When ordered Mg0.75Cd0.25O [Cmmm] is calculated with PBEsol, the one-third of the trace of the high-frequency dielectric tensor is 3.926 and the n∞ (orientational average) is 1.982.

When Ca2IrCuN2 [Pmmm] is calculated with LDA (remark: doubtful: it includes the strain energy of another functional's geometry), the ΔEf is -0.8 eV/atom.

We ran PBEsol on ordered Sr1.5Ca0.5NF [R-3m] and found that its GH is 40.66 GPa, its Young's modulus E in the Hill approximation is 100.7 GPa, its maximum phonon frequency at Γ (simulation cell) is 468.5 cm^-1, its Poisson's ratio (Hill) is 0.238, its longitudinal wave velocity of the polycrystalline aggregate is 5.232 km/s and its polycrystalline shear wave velocity is 3.068 km/s.

We ran PET-MAD-S 1.6 (machine-learned potential) on ZnSnP2 [P-4m2] and found that its direction-averaged lattice contribution to the thermal conductivity at room temperature is 43.12 W m⁻¹ K⁻¹, its lattice thermal conductivity κ⊥ (normal to c) at room temperature is 44.90 W m⁻¹ K⁻¹, its phonon thermal conductivity along the c-axis at room temperature is 39.57 W m⁻¹ K⁻¹ and its isotopically pure lattice thermal conductivity κ_pure at room temperature, averaged over x, y and z is 51.74 W m⁻¹ K⁻¹. In the lab, ZnSnP2 (I-42d) shows a thermal conductivity of 4.2 W/(m K) (polycrystal, 300 K, flash thermal diffusivity).

When ordered Ta1.5Nb0.5Ni [Fmm2] is calculated with PBEsol, the density of electronic states g(E) within roughly 0.2 eV on either side of the Fermi level is 1.028 states/eV per atom.

When NaScCdCl6 [P3] is calculated with MGGAC, the average electron effective mass is 2.26 m_0.

When MnPt8 [I4/mmm] (shear strain of +6.75% between the [100] and [001] directions) is calculated with MACE-MPA-0 (machine-learned potential) (remark: without LO-TO splitting), the highest Γ-point phonon frequency is 217 cm^-1.

We ran r2SCAN+SOC on HfMo2VC4 [P4/mmm] and found that its V/N is 11 A^3/atom.

When Mg2Y3Ag [P4/mmm] is calculated with r2SCAN+D3(BJ)-ATM, the V/N is 26 A^3/atom.

We ran PBEsol on CsRbTe [F-43m] and found that its static dielectric constant κ is 6.

When Hg5Sn3Se8 [R-3m] is calculated with HSE06, the V/N is 25 A^3/atom.

We ran HSE06 on Zr4Ta4Ag3Au [I4mm] and found that its ΔEf is -0.1 eV/atom.

We ran r2SCAN on Er2BiTe [R-3m] (at 1.5 GPa) (remark: doubtful: the run may have ended in a false, metastable or unconverged electronic or spin state) and found that its density of electronic states g(E) within roughly 0.2 eV on either side of the Fermi level is 2.604 states/eV per atom, its mean magnitude of the group velocity on the Fermi surface is 0.425 10⁵ m/s, its spin polarisation in the vicinity of the Fermi level is -96.71 % and its largest local magnetic moment (spin contribution) is 2.479 μB.

When L12 ZrPt3 [Pm-3m] is calculated with r2SCAN, the ΔEf is -1.1 eV/atom. In experiments on ZrPt3 (P63/mmc), the formation enthalpy is -552 kJ/mol (298 K).

When ordered W0.5Mo0.5O2 [Imm2] is calculated with PBEsol+DMFT, the largest paramagnetic-state d-shell local moment at long times is 0.352 μB, the maximum instantaneous local moment of a d shell is 1.683 μB and the mass enhancement m*/m is 1.250.

We ran HSE06 on stannite-type Cu2HgSnSe4 and found that its calculated VBM–CBM gap is 0.3 eV. Measurements on it find a band gap of 0.17 eV (tetragonal).